Simulation summary

compound  symmetry  case  functional  remark  result  experimental value
tetragonal Si$_{5}$C$_{2}$Ge$_{3}$(100) slab  No. 119  film thickness 5.4 Å  DFT-r2SCAN  -  DOS within ~0.2 eV of E$_{F}$ 0.371 states/eV per atom  -
B2 ScRu  Pm-3m  (110) surface, 6.8 Å film  DFT-PBE  -  surface energy per unit area 1.92 J/m^2  -
monoclinic PbSO$_{3}$(010) slab  No. 11  film thickness 10.6 Å  DFT-PBE  -  electron affinity χ 3.00 eV  -
hexagonal ZrRuV  No. 189  -  DFT-PBE  -  DOS within ~0.4 eV of E$_{F}$ 1.038 states/eV per atom  -
CsRbPdHgI6  I-4m2  -  DFT-PBE  doubtful  electron effective mass 0.44 m_0  -
rhombohedral GeSb$_{2}$STe$_{3}$  No. 160  Cd$_{\mathrm{Sb}}$ center (next to 6 Te), substitution level 1/8  SevenNet-0 (machine-learned potential)  doubtful: it includes the strain energy of another functional's geometry  substitutional energy -0.40 eV  -
monoclinic GeSi$_{9}$C$_{4}$  No. 8  P$_{\mathrm{Si}}$ center (site 4 of 9), substitution level 1/18  DFT-r2SCAN  -  length of lattice vector a 14.92 Å; b lattice parameter 3.411 Å; unit-cell edge length c 8.422 Å; mean dopant–nearest-neighbour distance 1.863 Å; volume change per atom -0.703 %  -
orthorhombic Cd$_{2}$SnO$_{4}$(010) slab  No. 55  film thickness 5.1 Å  optB88-vdW  -  surface energy per unit area 1.18 J/m^2  -
monoclinic La$_{2}$SO$_{6}$(001) slab  No. 15  film thickness 4.0 Å  DFT-PBEsol  -  average nearest-neighbor distance ⟨d$_{NN}$⟩ 1.806 Å; film thickness measured between the outermost atomic centers 2.193 Å; shortest interatomic distance 1.482 Å  -
orthorhombic Ta$_{2}$NbWMo$_{2}$(010) slab  No. 35  film thickness 4.6 Å  DFT-PBEsol  -  average nearest-neighbor distance ⟨d$_{NN}$⟩ 2.643 Å; film thickness measured between the outermost atomic centers 2.295 Å; shortest interatomic distance 2.517 Å  -
orthorhombic Fe$_{3}$CoNi$_{8}$  No. 47  Al$_{\mathrm{Ni}}$ center (site 2 of 5), with 12.5% aluminum  WC  -  DOS within ~0.4 eV of E$_{F}$ 0.904 states/eV per atom; spin polarization P close to the Fermi level -52.69 %; largest atomic spin magnetic moment 2.844 μ_B  -
monoclinic PbCdBr$_{4}$  No. 10  neutral Cd$_{\mathrm{Pb}}$ center, 24-atom host supercell, chemical potentials taken from the elemental phases  MACE-MPA-0 (machine-learned potential)  doubtful: it includes the strain energy of another functional's geometry  formation energy 0.00 eV  -
TaNbAsP  Imm2  (010) surface, 5.1 Å film  DFT (LDA)  doubtful: the cell's symmetry or starting geometry may have kept it from a lower structure  DOS within ~0.2 eV of E$_{F}$ 0.902 states/eV per atom  -
MoO$_{3}$  -  P$_{\mathrm{O}}$ center (site 1 of 3) in a sheet, with 8.33% phosphorus  DFT-PBEsol  -  calculated largest E$_{g}$ near the Fermi energy 0.613 eV; calculated E$_{LUMO}$ − E$_{HOMO}$ 0.613 eV  -
6H-ZnS  P63mc  (10-10) surface, 7.8 Å film  PET-OMat-S (machine-learned potential)  -  surface energy per unit area 0.73 J/m^2  -
Ba2CaPbO  P4/mmm  -  PW91  -  DOS within ~0.4 eV of E$_{F}$ 0.254 states/eV per atom  -
monoclinic Ta$_{3}$Co$_{8}$Al  No. 12  -  DFT-PBEsol  -  DOS within ~0.4 eV of E$_{F}$ 0.676 states/eV per atom  -
tetragonal Ca$_{3}$H$_{2}$I$_{4}$(100) slab  No. 139  film thickness 17.9 Å  DFT-PBEsol  -  ionization potential (IP) 6.14 eV  -
beta-Si3N4  P63/m  C substituting for N (site 1 of 2), 1 in 24  revPBE+D3  doubtful: it includes the strain energy of another functional's geometry  substitutional energy 3.55 eV  -
monoclinic HfZrNbTe$_{6}$  No. 8  ultrathin sheet, 1 ML  DFT-PBE  -  work function 4.63 eV  -
Mo2S3Se  C2/m  -  optB88-vdW  -  calculated bandgap energy 0.69 eV  Mo2S3Se (alloy, P63/mmc): optical gap = 1.79 eV (1 layer, photoluminescence)
Ga4TeSeS2  R3m  neutral Se vacancy, 32-atom cell  DFT (LDA)  -  total spin moment m$_{s}$ of the cell 0.000 μ_B; largest atomic spin magnetic moment 0.000 μ_B  -
zinc blende AlAs(110) slab  No. 216  film thickness 6.0 Å  DFT-r2SCAN  -  ionization potential (IP) 5.60 eV  AlAs (F-43m): ionisation energy = 6 eV
monoclinic PdTiMoS6  Cm  substitutional Sb impurity at the S site (site 4 of 6), 1 in 18  DFT (LDA)  doubtful: it includes the strain energy of another functional's geometry  substitutional energy 0.93 eV  -